Tl$_{3}$SbS$_{3}$ (R3m, No. 160) by r2SCAN+rVV10 => D$_{calc}$ 7.13 g/cm^3, energy relative to competing phases -8 meV atom⁻¹, atomisation energy per atom 3.15 eV per atom
MgSiPoTe$_{4}$ (I-4, No. 82) by r2SCAN+rVV10 => total magnetic moment per atom 0.00 Bohr magnetons per atom
ZrVF$_{6}$ (Imma, No. 74) by r2SCAN+U (remark: the magnetic order is undecided) => total magnetic moment per atom 0.00 Bohr magnetons per atom
cobalt trifluoride (CoF$_{3}$) (Imma, No. 74) by r2SCAN+rVV10 => volume per atom 15.2 Å^3/atom [measured: CoF3 (R-3c): volume = 12.09 Å³/atom (diffraction)]
BiScSe3 (P21/m), no spin by r2SCAN+rVV10 => K$_{0}$ 34 GPa
TiCuSi (Pnma, No. 62) by DFT-r2SCAN => calculated VBM–CBM gap 0.00 eV
Eu2O2Te (I4/mmm) by DFT-PBEsol => Hubbard-I f-to-conduction-band excitation energy 8.1 eV
cesium chromium trichloride (CsCrCl$_{3}$) (I4/mcm, No. 140) by r2SCAN+U+rVV10 => total magnetic moment per atom 0.80 Bohr magnetons per atom
Th2Sb (I4/mcm) by DFT-r2SCAN => ΔE$_{f}$ -0.68 eV per atom
potassium tetrachloromanganate(II) (K$_{2}$MnCl$_{4}$) (I4/mmm, No. 139) by r2SCAN+U => total magnetic moment per atom 0.00 Bohr magnetons per atom
RbKPd (Fmmm, No. 69) by DFT-r2SCAN => ΔE$_{f}$ 0.15 eV per atom
KTaSiS$_{5}$ (P-1, No. 2) by r2SCAN+rVV10 => ΔE$_{f}$ -1.06 eV per atom